rhombohedral Ag3SI (R3, rhombohedral) was studied in LDA, where its electron effective mass equals 0.22 electron masses.
Within PBEsol, monoclinic ordered In0.4Ga0.4Al0.2P (Cm, monoclinic) (+2% (010) biaxial strain) is found to have an electron effective mass of 0.09 electron masses.
RbLi6BiO6 (R-3m) was studied in revPBE+D3(BJ), where its electron effective mass equals 0.49 electron masses.
antifluorite Li2Te (Fm-3m, cubic) (pressure: 2 GPa) was studied in r2SCAN, where its electron effective mass equals 0.34 electron masses.
15R-ZnS (R3m, rhombohedral) (applied [11-20]–[1-100] shear of +6.75%) was studied in PBEsol, where its electron effective mass equals 0.17 electron masses. In the lab, unstrained ZnS (F-43m) shows an electron mass of 0.2 m_e (infrared cyclotron resonance in pulsed fields).
monoclinic GeSiN2O (Cc, monoclinic) (under uniaxial strain of +2% in the [010] direction, other dimensions fixed) was studied in GLLB-SC, where its electron effective mass equals 0.44 electron masses.
Within PBE, orthorhombic lead tin titanium oxide Pb2SnTiO6 (Pmm2, orthorhombic) is found to have an electron effective mass of 0.60 electron masses.
Within PBEsol, tetragonal GeSc2Se2Te2 (I-4m2, tetragonal) (+2% (001) biaxial strain) is found to have an electron effective mass of 0.48 electron masses.
monoclinic ordered Mg0.5Cd0.25Hg0.25Te (Cm, monoclinic) (-1.5% (001) biaxial strain) was studied in mBJ, where its electron effective mass equals 0.20 electron masses.
Within PBEsol, trigonal scandium copper gallium oxide ScCu2GaO4 (P-3m1, trigonal) (pressure: 12 GPa) is found to have an electron effective mass of 0.49 electron masses.
trigonal AlNO4 (P3221, trigonal) was studied in mBJ, where its electron effective mass equals 0.77 electron masses.
monoclinic indium gallium oxide InGaO3 (Cm, monoclinic) ([001] axis strained uniaxially by -1.6%) was studied in PBE, where its electron effective mass equals 0.19 electron masses.
Within PBEsol, orthorhombic ordered In0.4Ga0.6P0.4As0.6 (Imm2, orthorhombic) ([001] axis strained uniaxially by -1.5%) is found to have an electron effective mass of 0.03 electron masses.
Within PBE, orthorhombic Zr3GeO8 (Amm2, orthorhombic) is found to have an electron effective mass of 0.76 electron masses.
Within LDA, rhombohedral yttrium scandium aluminum nitride Y2Sc2Al3N7 (R-3m, rhombohedral) (remark: doubtful: the gap is so narrow that the bands may be inverted) is found to have an electron effective mass of 0.29 electron masses.
Within PBE+D3(BJ), SbNbCl8 (Cmmm) (remark: doubtful) is found to have an electron effective mass of 0.96 electron masses.
Within PBE, LaYBr3Cl3 (P-6) (+2.25% biaxial strain in the (0001) plane) (remark: doubtful) is found to have an electron effective mass of 3.02 electron masses.
Within GFN1-xTB (tight binding), monoclinic ordered W0.25Mo0.75SSe (Pm, monoclinic) (+1% (001) biaxial strain) (remark: doubtful: it relaxed to a cell whose proportions differ from the given one's by over 8%) is found to have an electron effective mass of 0.84 electron masses.
Within rev-vdW-DF2, SiSn (F-43m) (remark: doubtful) is found to have an electron effective mass of 0.03 electron masses.
Within LDA, orthorhombic aluminum niobium oxide AlNbO4 (Cmmm, orthorhombic) is found to have an electron effective mass of 0.85 electron masses.
Within rev-vdW-DF2, WMo3O8 (P-6m2) (+2% uniaxial strain along [1-100], other dimensions held) is found to have an electron effective mass of 0.65 electron masses.
Within PBE, hexagonal KCaCO3F (P-6m2, hexagonal) (+2% (0001) biaxial strain) is found to have an electron effective mass of 0.61 electron masses.
Within PBE, BaPbZr2O6 (Pmm2) (at 2.5 GPa) is found to have an electron effective mass of 0.68 electron masses.
trigonal calcium cadmium phosphide CaCd2P2 (P-3m1, trigonal) was studied in PBE, where its electron effective mass equals 0.12 electron masses.
trigonal ordered In0.5Al0.5BN2 (P3m1, trigonal) was studied in PW91, where its electron effective mass equals 0.38 electron masses.
Within LDA, scheelite-type TlTcO4 is found to have an electron effective mass of 0.83 electron masses.
Within rev-vdW-DF2, alpha-SnSe (Pnma, orthorhombic) is found to have an electron effective mass of 0.15 electron masses.
Within PBEsol, trigonal ordered In0.5Al0.5Sb (P3m1, trigonal) (-0.5% (0001) biaxial strain) is found to have an electron effective mass of 0.04 electron masses.
monoclinic Li2ZrO3 (C2/c, monoclinic) was studied in GLLB-SC, where its electron effective mass equals 0.89 electron masses.
Within r2SCAN, hexagonal Cs3FBr2 (P-6m2, hexagonal) is found to have an electron effective mass of 0.43 electron masses.
Na2NiTiO4 (P2/m) (+1.5% biaxial strain in the (100) plane, other dimensions held) was studied in PBE (remark: doubtful), where its electron effective mass equals 1.91 electron masses.
Mg6ZnO7 (R-3m) (+2% uniaxial strain along [11-20]) was studied in PBE, where its electron effective mass equals 0.42 electron masses.